Simulation summary

tetragonal Ta-Rh-Sn compound Ta4RhSn (space group I422, #97) by optB86b-vdW -> volume 18 Å³ per atom
monoclinic Ge3Si (space group P21/m, #11), +2% biaxial strain in the (001) plane by GFN1-xTB (tight binding) -> total energy per atom referenced to zero strain 8.042 meV atom⁻¹, avg. in-plane stress (+ = tension) 2.635 GPa
cubic Nb-Os compound NbOs3 (space group Pm-3m, #221) by optB88-vdW -> volume 15 Å³ per atom
rhombohedral magnesium lutetium tantalum oxide Mg2LuTaO6 (space group R3, #146) by r2SCAN meta-GGA -> volume 11 Å³ per atom
tetragonal Cu-Ag-Al compound Cu4AgAl5 (space group P4/mmm, #123), -2.4% uniaxial strain along [110] by r2SCAN meta-GGA (remark: doubtful: the k-mesh, or the interpolation on it, may be too coarse) -> cell parameter a 2.772 Å, length of lattice vector c 17.83 Å, d_min(Cu–first shell) 2.569 Å, d_max from Cu to its first coordination shell 2.772 Å, mean transverse normal strain 1.015 %
C8H20AsLiO4 (space group C2/c) by r²SCAN+D3(BJ) -> lowest zone-centre optic mode frequency (negative when imaginary) 25.16 cm-1
Au4Li4Ge (space group I4/mmm) by MACE-MPA-0 (machine-learned potential) -> Hill shear modulus 17.38 GPa, VRH Young's modulus 47.03 GPa, C11 74.79 GPa, C12 32.45 GPa, C13 46.79 GPa, C33 82.47 GPa
orthorhombic calcium sulfide CaS2 (space group Pna21, #33) by DD-r²SCANH -> calculated lowest direct bandgap 3.628 eV
Ag2CuSiSe4 (space group I-42m) by SevenNet-0 (machine-learned potential) -> incompressibility 51 GPa
orthorhombic Nb-W-Ru-Ni compound NbWRuNi5 (space group Pmm2, #25), -3% biaxial strain in the (001) plane, other dimensions held by r2SCAN meta-GGA -> density of states within about 0.2 eV of the Fermi energy 1.127 states/eV per atom, total energy per atom referenced to zero strain 41.63 meV atom⁻¹, avg. in-plane stress (+ = tension) -19.02 GPa
CsCl-type InRh, +0.5% biaxial strain in the (110) plane by DFT (PBEsol) -> volume 16 Å³ per atom; vs observed: unstrained InRh (Pm-3m): volume 16.32 Å³/atom (diffraction)
tetragonal rubidium copper chromium telluride RbCuCrTe2 (space group I-4m2, #119) by MACE-MPA-0 (machine-learned potential) (remark: without LO-TO splitting) -> maximum zone-center phonon frequency (no LO-TO splitting) 195 cm-1
tetragonal copper manganese hafnium sulfide Cu2MnHfS4 (space group I-42m, #121), +2% biaxial strain in the (010) plane by vdW-DF-C09 -> maximum site-projected spin moment 4.301 μ_B
rhombohedral PbSnAlLiO6 (space group R3, #146) by HSE06 hybrid DFT -> calculated lowest direct bandgap 2.880 eV
CaLaGaPb (space group Amm2) by DFT-LDA -> density of states within about 0.2 eV of the Fermi energy 0.601 states/eV per atom, mean Fermi speed 3.018 10⁵ m/s
rhombohedral cobalt nickel vanadium sulfide Co4NiVS8 (space group R3m, #160) by OFR2 -> density of states within about 0.4 eV of the Fermi energy 0.360 states/eV per atom, spin polarization near EF -8.94 %, maximum site-projected spin moment 1.898 μ_B